{"formula": "monoclinic Cl6 Mg1 Mn1 Na1", "sg": "C2/c", "xc": "r²SCAN+U", "volume [Å³ per atom]": 24}
{"formula": "Sr6CdSn(BO3)6", "sg": "R-3", "xc": "r²SCAN", "volume [Å³ per atom]": 12}
{"formula": "Cs3Pu2Br7", "sg": "Cmmm", "xc": "r²SCAN+rVV10", "volume [Å³ per atom]": 40}
{"formula": "monoclinic bismuth(V) fluoride", "sg": "C2/c", "xc": "r²SCAN+rVV10", "volume [Å³ per atom]": 15, "lab value": "BiF5 (I4/m): volume 15.26 Å³/atom (diffraction)"}
{"formula": "tetragonal Al1 Ir2 Sc1", "sg": "P4/mmm", "xc": "r²SCAN", "volume [Å³ per atom]": 15}
{"formula": "trigonal Ag1 Br6 Pu1 Tl1", "sg": "P-31c", "xc": "r²SCAN+rVV10", "volume [Å³ per atom]": 35}
{"formula": "monoclinic Fr2 I8 Pb3", "sg": "C2/m", "xc": "r²SCAN+rVV10", "volume [Å³ per atom]": 52}
{"formula": "monoclinic Ba1 Pt2 Zn3", "sg": "C2/m", "xc": "r²SCAN", "volume [Å³ per atom]": 20}
{"formula": "BaAsF", "sg": "C2/m", "xc": "r²SCAN+rVV10", "volume [Å³ per atom]": 24}
{"formula": "monoclinic Ca3 Dy1 Sb3", "sg": "Cc", "xc": "r²SCAN+rVV10", "volume [Å³ per atom]": 29}
{"formula": "tetragonal Au1 Zr1", "sg": "P4/nmm", "xc": "r²SCAN", "volume [Å³ per atom]": 20}
{"formula": "monoclinic Ge1 Mn2 Na2 S6", "sg": "C2/m", "xc": "r²SCAN", "volume [Å³ per atom]": 20}
{"formula": "hexagonal Ga1 Ge5 Mn6 Zr1", "sg": "P-6m2", "xc": "r²SCAN", "volume [Å³ per atom]": 14}
{"formula": "triclinic In(IO3)2(OH)·H2O", "sg": "P-1", "xc": "r²SCAN+rVV10", "volume [Å³ per atom]": 12, "lab value": "volume 13.04 Å³/atom (293 K, diffraction)"}
{"formula": "Sc2Ge5", "sg": "Pmmn", "xc": "r²SCAN", "volume [Å³ per atom]": 18}
{"formula": "orthorhombic Au8 Ga1 Sc2", "sg": "Immm", "xc": "r²SCAN", "volume [Å³ per atom]": 18}